First-principles data

Within DFT-PBEsol, LiBiSn2O6 (R3) (at 8 GPa) is found to have a calculated minimum vertical band gap of 2.720 eV.
Within DFT-PBE, NiPtSi (P63/mmc, hexagonal) is found to have an atomic volume of 13 Å³ per atom.
Within DFT-PBE, ordered Sn0.25Si1.25Ge0.5C (P3m1, trigonal) is found to have a density of electronic states g(E) within roughly 0.4 eV on either side of the Fermi level of 0.157 states/eV per atom.
Si3CSn2 (P3m1, trigonal) ((0001) in-plane biaxial strain of +1.5%) was studied in DFT-PBEsol, where its density of electronic states g(E) within roughly 0.2 eV on either side of the Fermi level equals 0.145 states/eV per atom, its energy relative to the unstrained structure equals 4.444 meV per atom and its direction-averaged in-plane stress σip (positive for tension) equals 2.443 GPa.
PdP2 (C2/c, monoclinic) ((001) in-plane biaxial strain of +1.5%) was studied in DFT-r2SCAN, where its electron effective mass m* equals 0.25 m₀.
tetragonal CsO2 (I4/mmm, tetragonal) ((001) in-plane biaxial strain of -3.6%) was studied in PET-OMAD-S (machine-learned potential), where its frequency of the lowest Γ-point optical mode (negative values denote imaginary frequencies) equals 141.7 1/cm.
PbGeO4 (Cmmm, orthorhombic) was studied in SevenNet-l3i5+D3(BJ) (machine-learned potential), where its atomic volume equals 12 Å³ per atom.
Cu5Ni2 (R-3m, rhombohedral) was studied in SevenNet-0 (machine-learned potential), where its frequency of the lowest Γ-point optical mode (negative values denote imaginary frequencies) equals 42.06 1/cm.
A free-standing 2D crystal of NiSbS3 was studied in revPBE, where its electron affinity χ equals 4.7 eV.
Within HSE06@PBE, ZnBa2S3 (Pnma, orthorhombic) ((001) in-plane biaxial strain of -0.5%) is found to have a calculated electronic band gap of 3.0 eV. As measured, unstrained ZnBa2S3 (Pnma) has a band gap of 3.18 eV (powder, optical absorption spectrum).
ordered Mg0.5Cd0.25Zn0.25O (P3m1, trigonal) (external pressure of 1.5 GPa) was studied in PBE+U, where its frequency of the lowest Γ-point optical mode (negative values denote imaginary frequencies) equals 54.71 1/cm.
ZrGeO4 (P-421m, tetragonal) was studied in MACE-MPA-0+D3(BJ) (machine-learned potential), where its arithmetic mean of the Voigt and Reuss shear moduli equals 92.12 GPa, its VRH-averaged elastic modulus E equals 237.9 GPa, its C11 equals 242.0 GPa, its C12 equals 164.8 GPa, its C13 equals 132.4 GPa and its C33 equals 382.3 GPa.
A free-standing 2D crystal of InGe2SbS5 (+3.6% in-plane biaxial strain) was studied in GLLB-SC, where its electron effective mass m* equals 0.27 m₀.
CsCl-type MnNi was studied in MACE-MPA-0 (machine-learned potential), where its formation energy from the elements equals -0.1 eV/atom.
Within DFT-PBEsol, a free-standing 2D crystal of ordered Ge0.5Sn0.5SSe (-1.2% in-plane biaxial strain) is found to have a mean nearest-neighbour distance of 2.497 Å, a thickness between the outermost atoms of 3.219 Å, a shortest Ge–neighbor distance in the first coordination shell of 2.457 Å and a longest Ge–X distance (X = first-shell neighbor) of 2.534 Å.
In3PAs2 (P3m1) was studied in DFT-PBE, where its formation energy from the elements equals -0.2 eV/atom.
Within DFT (LDA), ReWS3Se (P3m1, trigonal) is found to have an atomic volume of 18 Å³ per atom.
RbPbBr2I (P4/mmm) was studied in MS2, where its calculated minimum vertical band gap equals 1.509 eV.
Within MACE-MPA-0 (machine-learned potential), ordered CuIn0.5Ga0.5O2 (P-3m1, trigonal) ((0001) in-plane biaxial strain of +2.4%) (remark: without LO-TO splitting) is found to have a highest phonon wavenumber at q = 0 (without LO–TO splitting) of 651 1/cm.
Hf8C5 (R-3m, rhombohedral) was studied in PBEsol+SOC, where its density of electronic states g(E) within roughly 0.4 eV on either side of the Fermi level equals 0.408 states/eV per atom.
ordered Ge0.25Si0.75 (P-4m2, tetragonal) (-4.5% biaxial strain parallel to (001), zero out-of-plane strain) was studied in DFT-PBEsol, where its frequency of the lowest Γ-point optical mode (negative values denote imaginary frequencies) equals 83.80 1/cm.
InAlO3 (P63/mmc) (-2% biaxial strain in the (0001) plane) was studied in DFT-PBEsol, where its calculated electronic band gap equals 2.5 eV.
Within rSCAN, AlCu3Ni2 (Pm, monoclinic) (remark: doubtful: it includes the strain energy of another functional's geometry) is found to have a formation energy from the elements of 0.0 eV/atom.
AlGa2NAs2 (Pm, monoclinic) was studied in HSE06+D3(BJ), where its calculated electronic band gap equals 0.2 eV.
Within HSE06@PBE, AlIn2P3 (Cc, monoclinic) is found to have a calculated electronic band gap of 2.2 eV.
Within DFT-PBEsol, V2Ti3N5 (R-3m, rhombohedral) (+3% axial strain in the [0001] direction) (remark: doubtful) is found to have an energy relative to the unstrained structure of 10.15 meV per atom.
Within DFT-r2SCAN, Nb2W2Mo (Cm) (+3% biaxial strain in the (001) plane) is found to have an atomic volume of 17 Å³ per atom.
Within DFT-PBE, PbAu2Ca2 (P4/mbm, tetragonal) (-1% axial strain in the [110] direction) is found to have a calculated electronic band gap of 0.0 eV.
Pt3CoGeSi3 (Pm, monoclinic) was studied in DFT-PBEsol (remark: doubtful: it includes the strain energy of another functional's geometry), where its formation energy from the elements equals -0.6 eV/atom.
Within PET-MAD-S 1.6 (machine-learned potential), AlZnScO4 (R3m, rhombohedral) is found to have an atomic volume of 11 Å³ per atom.
Within DFT (LDA), CdHg2Te3 (C2, monoclinic) is found to have an atomic volume of 29 Å³ per atom.
Within DFT-PBE, epsilon-Ti2N (P42/mnm) (+3% uniaxial strain along [100]) is found to have a frequency of the lowest Γ-point optical mode (negative values denote imaginary frequencies) of 92.94 1/cm.